| formula | symmetry | system | theory | remark | result | experiment |
|---|---|---|---|---|---|---|
| monoclinic W₃ReS₂Se₆ | Pm | neutral vacant tungsten site (site 1 of 3), cell size N_atoms = 24 | r²SCAN+rVV10 | - | N(E) within ~0.4 eV of E<sub>F</sub> 0.436 states/eV per atom | - |
| tetragonal Hf<sub>3</sub>Co<sub>2</sub>Cu | P4/mmm, #123 | - | DFT-r2SCAN | - | formation energy per atom -0.21 eV/atom | - |
| monoclinic Mg<sub>6</sub>TeSe<sub>5</sub> | C2/m, #12 | - | HSE12 | doubtful | effective mass of electrons 0.27 m0 | - |
| KSnFI2 | P21/m | Br substituting for I (5-fold site), 1 in 12 | PET-OMat-S+D3(BJ) (machine-learned potential) | - | substitutional energy -0.40 eV | - |
| elemental rhodium (Rh) | - | substitutional Ir impurity (Ir<sub>Rh</sub>), 1 in 27 | DFT-PBEsol | - | N(E) within ~0.4 eV of E<sub>F</sub> 1.345 states/eV per atom | - |
| Sb2Se2Te | Cm | - | MACE-MPA-0+D3(BJ) (machine-learned potential) | - | volume 27.9 Å^3/atom | Sb2Se2Te (R3m): volume = 28.79 Å³/atom (diffraction) |
| tetragonal MnFeHfSi<sub>2</sub>(100) slab | I-4m2, #119 | 3.7 Å film | DFT-HSE06 | - | N(E) within ~0.2 eV of E<sub>F</sub> 0.341 states/eV per atom; spin polarization P close to the Fermi level -26.69 %; largest on-site spin moment 3.538 Bohr magnetons | - |
| orthorhombic Sr<sub>3</sub>SSe<sub>2</sub>(010) slab | Immm, #71 | 6.1 Å film | BLYP | - | IP 4.28 eV | - |
| cubic IrPTe(001) slab | P2<sub>1</sub>3, #198 | 15.1 Å film | SG4 | doubtful: it includes the strain energy of another functional's geometry | surface energy γ 1.37 J m⁻² | - |
| hexagonal Ta<sub>2</sub>MoN<sub>3</sub>(11-20) slab | P-6m2, #187 | 4.4 Å film | HISS | - | N(E) within ~0.2 eV of E<sub>F</sub> 0.484 states/eV per atom | - |
| orthorhombic perovskite yttrium indate(001) slab | - | 8.2 Å film | HISS | - | EA 3.16 eV | - |
| tetragonal La<sub>4</sub>Sn<sub>2</sub>O(100) slab | I4/mmm, #139 | 7.2 Å film | DFT (LDA) | - | N(E) within ~0.2 eV of E<sub>F</sub> 1.290 states/eV per atom | - |